According to PBEsol+DMFT, Ni9AuSn2 (space group P4/mmm) has a largest lasting magnetic moment of any d shell in the paramagnetic regime of 0.283 Bohr magnetons, a maximum short-time (τ = 0) d-shell moment of 1.020 Bohr magnetons and a ratio of the quasiparticle effective mass to the band mass of 1.827.
At the PBEsol level, CuInSi2O6 (space group R3) (+1% biaxial strain in the (0001) plane) shows a V/N of 10 Å3/atom.
According to r2SCANh, Zn₂Si₂PSb₂As (space group #5) ((001) plane strained biaxially by +3%) has a theoretical energy band gap of 0.9 eV.
According to r2SCAN+rVV10, Pt₂Nb (space group #71) has a V/N of 16 Å3/atom. In the lab, it shows a volume of 15.60 Å³/atom (diffraction).
According to r2SCAN, Pd₄Zr₂HfAs₄ (space group #6) (under uniaxial strain of +1.5% in the [001] direction) has an E_strain of 2.031 meV atom⁻¹ and an applied uniaxial stress (σ > 0 for tension) of 2.417 GPa.
According to r2SCAN, Ru (space group Fm-3m) (-0.5% biaxial strain in the (111) plane) has a D(E) averaged from about 0.2 eV below to about 0.2 eV above EF of 1.024 states/eV per atom, a Fermi velocity averaged over the Fermi surface of 7.151 10⁵ m/s, an E_strain of 1.527 meV atom⁻¹ and an average in-plane stress (σxx + σyy)/2 (tensile > 0) of -3.762 GPa.
According to PBEsol, Cr₄V₉ (space group #166) (constrained to the V₉W₄ lattice) has a D(E) averaged from about 0.4 eV below to about 0.4 eV above EF of 1.170 states/eV per atom, a spin polarisation near the Fermi level of 0.38 % and a largest local spin magnetic moment μ_spin of 0.395 Bohr magnetons.
According to r2SCAN+D3(BJ), TlSe-type In₀.₅Ga₀.₅Se has a V/N of 25 Å3/atom.
According to optPBE-vdW, Ni₂CoWGe₂ (space group #99) has a D(E) averaged from about 0.2 eV below to about 0.2 eV above EF of 1.091 states/eV per atom, a spin polarisation near the Fermi level of -27.49 % and a largest local spin magnetic moment μ_spin of 0.745 Bohr magnetons.
At the PBEsol level, Y2ScAlN4 (space group Cmmm) shows a bulk modulus K of 179 GPa.
According to PBEsol, Al₂Mn₆ScGe₄ (space group #187) (AFM stacking of FM (10-11) layers) has a theoretical energy band gap of 0.0 eV.
At the HLE17 level, AlAgSe₂O₈ (space group #12) (at 6 gigapascals) (remark: doubtful) shows a directionally averaged hole effective mass (harmonic mean) of 2.321 m_0.
At the r2SCAN+D3(BJ) level, C₁₀H₆Te₂ (space group #2) shows an electron band mass of 1.68 m_0.
At the rev-vdW-DF2 level, YSeCl (space group Pmmn) shows a theoretical energy band gap of 2.2 eV.
At the PBEsol level, NiPd₃Fe₂ (space group #12) shows a D(E) averaged from about 0.2 eV below to about 0.2 eV above EF of 0.922 states/eV per atom, a spin polarisation near the Fermi level of -67.78 % and a largest local spin magnetic moment μ_spin of 2.980 Bohr magnetons.
According to r2SCAN, Nb₄Ta₃C₂N₅ (space group #160) (at 4 gigapascals) has a V/N of 11 Å3/atom.
At the PBEsol level, Lu₂CaO₄ (space group #227) shows a Hill-averaged Poisson ratio of 0.326, an aggregate compressional wave velocity VP of 5.173 km s⁻¹, an isotropic aggregate VS of 2.629 km s⁻¹ and a θD^el of 357.7 K.
According to PET-OMat-S (machine-learned potential), ScCoAlGa (space group Cmc21) has a modulus of rigidity (Hill average) of 43.86 GPa, a Young's modulus E in the Hill approximation of 115.5 GPa, a Hill-averaged Poisson ratio of 0.316, an aggregate compressional wave velocity VP of 5.556 km s⁻¹, an isotropic aggregate VS of 2.880 km s⁻¹ and a θD^el of 382.9 K.
At the PBEsol+DMFT level, Cr₂AsTe₆ (space group #162) shows a largest lasting magnetic moment of any d shell in the paramagnetic regime of 2.993 Bohr magnetons and a maximum short-time (τ = 0) d-shell moment of 3.291 Bohr magnetons.
At the rVV10 level, C₁₀H₄Bi₂S₂ (space group #14) shows a D(E) averaged from about 0.4 eV below to about 0.4 eV above EF of 0.107 states/eV per atom.
At the PBEsol level, Pt₄ZrHfLi₂La₂ (space group #21) shows a θD^el of 165.2 K.
At the HSE06 level, MoTi₄GeSi₂ (space group #44) (under biaxial strain of +2.4% in the (001) plane, other dimensions fixed) shows a theoretical energy band gap of 0.0 eV.
At the rVV10 level, PdSe2 (space group P21/c) (-2% biaxial strain in the (010) plane) shows a theoretical energy band gap of 0.0 eV. Experiment gives unstrained PdSe2 (layered pentagonal, Pbca) a band gap of 0.5 eV (optical transmission and reflection).
According to r2SCAN+D3(BJ), Hf3Te2 (space group I4/mmm) (+2.25% uniaxial strain along [100]) has a unit cell dimension c of 18.13 Å, a volumetric mass density of 10.59 g/cm³, a mean nearest-neighbor separation of 2.939 Å, a shortest Te–neighbor distance in the first coordination shell of 2.922 Å, a longest Te–neighbour distance in the first coordination sphere of 3.011 Å and a mean ε_trans of -0.723 %. In the lab, unstrained Hf3Te2 (I4/mmm) shows a = 3.684, c = 17.901 Å (cell quoted from ICSD entry 75936).